Computed values

Calculations on manganese fluorotitanate (P-1, triclinic) (biaxial ε$_{∥}$ = -3%, (010) plane) with GGA-PBEsol yield a calculated band gap E$_{g}$ of 1.13 eV. With r²SCAN, we obtain for La6SnPb2 (Amm2) (on the lattice of La6GePb2) a calculated band gap E$_{g}$ of 0.00 eV. Calculations on titanium orthosilicate (I4$_{1}$/a, tetragonal) ([110] axis strained by +4.5%, remaining dimensions unchanged) with r²SCAN yield a calculated band gap E$_{g}$ of 2.62 eV. Calculations on NiAuS$_{2}$ (P6$_{3}$/mmc, hexagonal) with PBEsol+DMFT yield a calculated band gap E$_{g}$ of 0.00 eV. Calculations on ZrIrSn (P-62m) with optB86b-vdW yield a calculated band gap E$_{g}$ of 0.00 eV. With LDA, we obtain for AgSr$_{8}$N$_{4}$ (R-3m, rhombohedral) a calculated band gap E$_{g}$ of 0.00 eV. With rev-vdW-DF2, we obtain for WMoSe4 (P-6m2) (P-6m2 order with 0% unlike pairs) a calculated band gap E$_{g}$ of 0.88 eV. In the lab, Mo0.5W0.5Se2 (monolayer, P63/mmc) shows an optical gap of 1.57 eV (monolayer, 300 K, photoluminescence). Calculations on Ta6CrOsRu4 (Immm) (at 6 GPa) with HSE yield a calculated band gap E$_{g}$ of 0.00 eV. Calculations on Ag$_{2}$SiS$_{3}$ (P2$_{1}$/c, monoclinic) ([010] axis strained by +3%, remaining dimensions unchanged) with HSE yield a calculated band gap E$_{g}$ of 2.52 eV. Calculations on SO2 (Aea2) (at 1 GPa) with GW (G0W0 from r2SCAN) yield a calculated band gap E$_{g}$ of 6.43 eV. With OFR2, we obtain for V₃TaCs₄N₈ (#115) a calculated band gap E$_{g}$ of 0.83 eV. With HSE, we obtain for FeSc$_{6}$Se$_{2}$ (P-62m, hexagonal) a calculated band gap E$_{g}$ of 0.00 eV. With r²SCAN, we obtain for CoTaVSi$_{2}$ (I-4m2, tetragonal) (keeping the ZrTaCoSi$_{2}$ lattice) a calculated band gap E$_{g}$ of 0.00 eV. With HSE, we obtain for Al2In4SbPAs4 (Cm) a calculated band gap E$_{g}$ of 0.97 eV. With HISS, we obtain for C$_{3}$H$_{6}$S (P2$_{1}$/c, monoclinic) a calculated band gap E$_{g}$ of 3.54 eV. With r²SCAN, we obtain for PdCoB$_{2}$ (Pmc2$_{1}$, orthorhombic) (keeping the CoNiB$_{2}$ lattice) a calculated band gap E$_{g}$ of 0.00 eV. Calculations on MnMg$_{3}$N$_{2}$O (P4/mmm, tetragonal) with r²SCAN yield a calculated band gap E$_{g}$ of 0.00 eV. Calculations on V$_{2}$ZnMg$_{3}$O$_{8}$ (R-3m, rhombohedral) with GGA-PBEsol yield a calculated band gap E$_{g}$ of 0.00 eV. With rVV10, we obtain for C$_{12}$H$_{10}$CuN$_{12}$ (P-1, triclinic) (remark: doubtful: the cells may be in different spin or electronic states, so their differences needn't come from the stated change) a calculated band gap E$_{g}$ of 1.07 eV. With HSE, we obtain for TlScSe$_{2}$O$_{8}$ (P-3m1, trigonal) a calculated band gap E$_{g}$ of 5.21 eV. Calculations on InHg$_{2}$CuS$_{4}$ (Cm, monoclinic) (-3.6% biaxial (100) strain at constant perpendicular cell length) with vdW-DF-C09 yield a calculated band gap E$_{g}$ of 0.00 eV. Calculations on C$_{24}$H$_{12}$B$_{2}$N$_{4}$S$_{4}$ (P-1, triclinic) (pressurized to 1.5 GPa) with DD-r2SCANH (remark: doubtful: the k-mesh, or the interpolation on it, may be too coarse) yield a calculated band gap E$_{g}$ of 1.32 eV. Calculations on AlGa$_{7}$Te$_{3}$Se$_{5}$ (P3m1, trigonal) (biaxial ε$_{∥}$ = -0.75%, (0001) plane) with TASK yield a calculated band gap E$_{g}$ of 1.56 eV. With HSE, we obtain for lead monotelluride (P6$_{3}$/mmc, hexagonal) ([0001] axis strained by +2%, remaining dimensions unchanged) a calculated band gap E$_{g}$ of 0.58 eV. Experiment gives unstrained PbTe (rock salt, Fm-3m) a band gap of 0.19 eV (4 K, earlier experiment). Calculations on LaCsGe$_{2}$O$_{6}$ (P4/mmm, tetragonal) with r²SCAN (remark: doubtful: the gap is so narrow that the bands may be crossed or inverted) yield a calculated band gap E$_{g}$ of 0.10 eV. With HSE, we obtain for Zn$_{5}$STe$_{4}$ (R-3m, rhombohedral) a calculated band gap E$_{g}$ of 0.00 eV. With HSE06+D3(BJ), we obtain for naphthalene (P2$_{1}$/c, monoclinic) (pressurized to 1 GPa) a calculated band gap E$_{g}$ of 3.81 eV. In the lab, C10H8 (P21/c) at ambient pressure shows a band gap of 5.0 eV (lower end of the quoted range of measured gaps). With GGA-PBEsol, we obtain for Rb2AuTlF6 (Fm-3m) a calculated band gap E$_{g}$ of 0.00 eV. Calculations on Mg$_{5}$CaSe$_{6}$ (C2/m, monoclinic) (+1.6% biaxial (100) strain at constant perpendicular cell length) with GLLB-SC yield a calculated band gap E$_{g}$ of 4.27 eV. Calculations on Sn$_{2}$ZrHf$_{2}$Se$_{10}$ (P-3m1, trigonal) (biaxial ε$_{∥}$ = -2%, (0001) plane) with HSE06+D3 yield a calculated band gap E$_{g}$ of 0.83 eV. Calculations on AgBaAsO$_{4}$ (P-42c, tetragonal) (keeping the BaAgPO$_{4}$ lattice) with GGA-PBEsol yield a calculated band gap E$_{g}$ of 1.78 eV. With r²SCAN, we obtain for ZrGa2-type Al$_{2}$Ti a calculated band gap E$_{g}$ of 0.00 eV.